- O$_{12}$Sc$_{6}$Te (No. 148): hybrid DFT (HSE06) calculated E$_{g}$ (direct) 5.40 eV
- columbite-type MgV2O6 (Pbcn), interstitial Ag: DFT (r2SCAN) (remark: with one Mg atom pushed out of its site) binding energy of an extra silver atom to the host lattice -2.66 eV, change in cell volume induced by one extra silver atom 23.4 Å³
- Y-Mg-Co-Ni compound YMgCo$_{2}$Ni$_{2}$ (No. 44): r2SCAN+rVV10 V/N 14.2 Å³ per atom
- Mg$_{3}$Pd$_{20}$P$_{6}$ (magnesium palladium phosphide) (No. 225): DFT (r2SCAN) shear modulus G 41 GPa, E-modulus 114 GPa
- Bi$_{15}$Sc$_{16}$TaS$_{48}$ (bismuth scandium tantalum sulfide) (No. 146), (0001)-oriented surface: DFT (r2SCAN) E$_{surf}$ 0.48 J m⁻²
- Ba$_{3}$TiO$_{5}$ (barium titanium oxide) (No. 140), (101)-oriented surface: DFT (r2SCAN) E$_{surf}$ 0.65 J m⁻²
- Nb$_{3}$Te$_{2}$ (niobium telluride) (No. 139): r2SCAN+rVV10 shear modulus G 33 GPa, E-modulus 84 GPa
- BaCu$_{3}$Si$_{2}$ (barium copper silicide) (No. 12): revTPSS calculated E$_{gap}$ 0.00 eV
- (111) fcc palladium surface: DFT (r2SCAN) work function 5.23 eV [lab value: work function 5.16 eV (single crystal, (111) face)]
- luzonite-type In3GaAs4 (P-43m), start: HSE06: G₀W₀@HSE06 minimum direct G0W0 band gap (HSE06 starting point) 0.69 eV, smallest vertical gap relative to the band gap E$_{g}$, both from HSE06-based G₀W₀ 0.00 eV [lab value: In3GaAs4 (alloy, F-43m): band gap 0.57 eV (13 K, photoluminescence)]
- Cd2ZnTe2S (Cmc21): r2SCAN+rVV10 magnetization M 0.00 μB per atom
- MgTa$_{2}$N$_{3}$ (magnesium tantalum nitride) (No. 193), Cu at an interstitial site: a hydrogen-like model (on r2SCAN's band mass) (remark: a hydrogen-like estimate) position of the defect's donor level below E$_{CBM}$ 0.00 eV, depth ΔE of the deepest defect level from the closer of E$_{c}$ and E$_{v}$ 0.00 eV
- zincblende zinc monoxide: a search for surface states (r2SCAN) calculated band gap narrowing due to unoccupied surface states 0.00 eV, calculated energy by which filled surface states extend into the bandgap 0.05 eV, calculated portion of the bandgap spanned by surface states 0.05 eV
- antiperovskite Ca$_{3}$OSn: DFT (r2SCAN) density 3.79 g/cm3, formation energy with respect to competing phases -60 meV/atom, atomisation energy per atom 4.28 eV atom⁻¹
- InO$_{6}$SbZn$_{2}$ (No. 146): an optimally tuned hybrid (PBE-based, with a spin-orbit correction) calculated energy difference ΔE$_{g}$ between the smallest direct and fundamental band gaps using the optimally tuned (OT) hybrid 0.00 eV
- Ta$_{7}$Nb$_{8}$AuC$_{16}$ (tantalum niobium gold carbide) (No. 2), no spin: DFT (r2SCAN) E$_{form}$ -0.45 eV atom⁻¹
- La$_{2}$Zn$_{2}$O$_{5}$ (lanthanum zinc oxide) (No. 62): DFT (r2SCAN) optical dielectric constant calculated with r2SCAN 4.43
- Ba2Cd (I4/mmm): r2SCAN+rVV10 bulk elastic modulus 15 GPa
- Ca15HgAl24O52 (R3m): DFT (r2SCAN) calculated E$_{gap}$ 3.66 eV
- (210) spinel cadmium gallium oxide surface (No. 227): DFT (r2SCAN) (remark: may be polar) E$_{surf}$ 1.44 J m⁻²
- Sr$_{3}$Pd$_{2}$Zn$_{2}$P$_{4}$ (strontium palladium zinc phosphide) (No. 164): DFT (r2SCAN) bulk elastic modulus 77 GPa
- (111) CsCl-type PdSc surface: DFT-PBEsol work function 3.47 eV
- Ba-Pt-Zn compound Ba$_{3}$PtZn$_{2}$ (No. 62): DFT (r2SCAN) density 5.83 g/cm3, formation energy with respect to competing phases 46 meV/atom, atomisation energy per atom 2.89 eV atom⁻¹, density of states at the Fermi level 0.83 per eV per atom
- (103) spinel Cu$_{2}$GeO$_{4}$ surface (No. 141): DFT (r2SCAN) E$_{surf}$ 1.27 J m⁻²
- Cu2InGaTe2Se2 (C2), interstitial Zn: the study of a defect in HSE06 (with r2SCAN+rVV10's lattice and size correction) HSE06 donor charge transition level below the conduction band minimum 0.37 eV, depth of the deepest CTL from the closest band edge (HSE06 hybrid functional) 0.37 eV
- Sc$_{2}$S (scandium sulfide) (No. 129): r2SCAN+rVV10 shear modulus G 52 GPa, E-modulus 129 GPa
- Zr-Cu-Ga compound ZrCuGa$_{2}$ (No. 123), (212)-oriented surface: DFT (r2SCAN) work function 4.20 eV
- CaGe2O5 (P-1): DFT (r2SCAN) optical dielectric constant calculated with r2SCAN 3.54
- Mg$_{6}$TiO$_{8}$ (magnesium titanium oxide) (No. 225): a hybrid's calculation of manganese's light (HSE06 ΔSCF on r2SCAN+U's structure, scaled to measurement) Mn²⁺ emission energy 1.7 eV
- Fe-Pt-Zn compound Fe$_{4}$Pt$_{5}$Zn (No. 123): DFT (r2SCAN) shear modulus G 86 GPa, E-modulus 227 GPa
- La2Al7 (P-3m1), (10-10) surface: DFT (r2SCAN) work function 3.26 eV
- Mg-Pd-Au compound MgPd$_{2}$Au (No. 139): DFT (r2SCAN) shear modulus G 49 GPa, E-modulus 131 GPa